When unstrained Se (P3121) is measured, the volume is 27.26 Å³/atom (diffraction). trigonal Se (space group P3221) (-1% biaxial strain in the (0001) plane) was studied in r2SCAN+D3(BJ), where its volume equals 26.6 Å^3/atom.

Within PBEsol, alpha-NiS (space group P63/mmc, #194) (biaxial ε_∥ = -1.2%, (0001) plane) is found to have a minimum optical phonon frequency ω_min at the Γ point (imaginary modes negative) of 112.2 cm^-1.

Within revTPSS, Fe3CoNi (space group R3m, #160) is found to have a net magnetization of 1.96 μB per atom.

Within r2SCAN, ordered GeSe0.5Te0.5 (space group Cm, #8) (ordering with Cm symmetry, 39% of pairs unlike) is found to have a unit-cell edge length a of 13.74 Å, a b-axis length of 4.062 Å, a c of 11.89 Å, a density ρ of 5.634 g cm⁻³, a mean NN distance of 2.688 Å and a cell angle beta (conventional cell) of 110.3 °.

Ru3Co2Ni (space group P4/mmm) was studied in PBE, where its density ρ equals 10.61 g cm⁻³, its mean NN distance equals 2.534 Å, its unit-cell edge length a equals 3.030 Å, its c equals 8.177 Å and its average Ru-site bond length (first coordination sphere) equals 2.617 Å.

Within GW (G₀W₀@PBE), MgZnGe2O6 (space group R3) (+2% biaxial strain in the (0001) plane) is found to have a computed band gap of 4.62 eV.

Within PBEsol, CuCd (space group Pm-3m, #221) is found to have a density of electronic states g(E) within roughly 0.2 eV on either side of the Fermi level of 0.255 states/eV per atom and an avg. Fermi velocity v_F of 14.00 10⁵ m/s.

NbNO (space group I41md, #109) was studied in PBEsol, where its total energy with respect to the P21/c structure equals 114.6 meV atom⁻¹.

Ta2Zr4CN5 (space group P3m1) was studied in r2SCAN, where its density of electronic states g(E) within roughly 0.4 eV on either side of the Fermi level equals 0.406 states/eV per atom.

Ga5AlP6 (space group Cm, #8) was studied in PBE, where its volume equals 20.9 Å^3/atom.

natrite (Na2CO3) (biaxial ε_∥ = +1.2%, (001) plane) was studied in PBE0@PBE, where its computed band gap equals 6.43 eV.

orthorhombic perovskite BaZrS3 (biaxial ε_∥ = -1.5%, (010) plane) was studied in PBE, where its hole effective mass (harmonic mean over directions) equals 0.433 m_e.

In experiments on NaNbO2 (P63/mmc), the volume is 11.01 Å³/atom (diffraction). Within SevenNet-0 (machine-learned potential), NaNbO2 (space group P-3m1, #164) is found to have a volume of 12.6 Å^3/atom.

Ta3Ru2Rh2Co5 (space group Pmm2, #25) (biaxial ε_∥ = -3%, (001) plane) was studied in PBE, where its unit-cell edge length a equals 3.651 Å, its b-axis length equals 3.657 Å, its c equals 11.61 Å, its density ρ equals 13.34 g cm⁻³, its mean NN distance equals 2.584 Å and its smallest first-neighbour distance of rhodium equals 2.584 Å.

PbSi2S (space group Cm, #8) (4.5 GPa) was studied in rev-vdW-DF2, where its volume equals 20.4 Å^3/atom.

Within PBE, LaCo4C (space group P6/mmm, #191) is found to have a heat of formation of -0.08 eV per atom.

Hf3ZrO8 (space group I-42m) was studied in PBEsol, where its heat of formation equals -3.62 eV per atom.

SrSnZr2O6 (space group Pmm2, #25) was studied in SevenNet-l3i5 (machine-learned potential), where its volume equals 15.1 Å^3/atom.

Within PET-OMat-S (machine-learned potential), ZrVN2 (space group R-3m, #166) (remark: without LO-TO splitting) is found to have a highest optical phonon frequency at Γ of 561 cm^-1.

Within PBE, Al3Sb2Bi (space group I-4m2) is found to have a unit-cell edge length a of 4.463 Å, a c of 18.80 Å, a density ρ of 4.731 g cm⁻³ and a mean NN distance of 2.719 Å.

Zr4Al3 (space group P6/mmm, #191) was studied in LDA, where its density of electronic states g(E) within roughly 0.2 eV on either side of the Fermi level equals 0.533 states/eV per atom.

In the lab, CaF2 (Pnma) shows a = 6.018, b = 3.614, c = 7.023 Å (single crystal, single-crystal X-ray diffraction, on the paper's own axes). In the lab, CaF2 (cubic, Fm-3m) shows a density of 3.18 g/cm³ (293 K). CaF2 (space group Pnma, #62) was studied in PBE, where its unit-cell edge length a equals 6.012 Å, its b-axis length equals 3.645 Å, its c equals 7.081 Å, its density ρ equals 3.342 g cm⁻³ and its mean NN distance equals 2.337 Å.

Within PBE, GeAs2S2Te2 (space group Imm2, #44) is found to have a heat of formation of 0.04 eV per atom.

Within LDA, beta-Sn3N4 is found to have a conduction-band effective mass of 0.14 m_e.

C49 HfGe2 (biaxial ε_∥ = -1%, (001) plane) was studied in LAK, where its density of electronic states g(E) within roughly 0.2 eV on either side of the Fermi level equals 0.258 states/eV per atom.

Within PBE, Co3PtSi4 (space group R3) (+2% uniaxial strain along [0001]) is found to have a volume of 11.9 Å^3/atom.

In the lab, CaS (Fm-3m) shows a band gap of 4.41 eV. Within GW (G₀W₀@PBE), rock-salt CaS is found to have a computed band gap of 4.17 eV.

InGaNAs (space group R3m, #160) (+2% strain applied along the [0001] axis) was studied in r2SCAN, where its computed band gap equals 0.00 eV.

ordered NiGe0.5Si0.5 (space group Pmn21, #31) was studied in PBEsol, where its density of electronic states g(E) within roughly 0.2 eV on either side of the Fermi level equals 0.259 states/eV per atom.

Within PBE, cubic double perovskite Cs2AgInI6 is found to have a volume of 43.5 Å^3/atom.

CsTlBr3 (space group Pm-3m, #221) (-1.5% strain applied along the [110] axis) was studied in PBE, where its density ρ equals 4.747 g cm⁻³, its mean NN distance equals 3.164 Å, its smallest first-neighbour distance of cesium equals 4.092 Å, its longest Cs–neighbour distance in the first coordination sphere equals 4.187 Å and its avg. transverse strain ε_T equals 0.536 %.

A two-dimensional structure of ZnBi2Te4 was studied in HSE06, where its electron affinity equals 4.32 eV.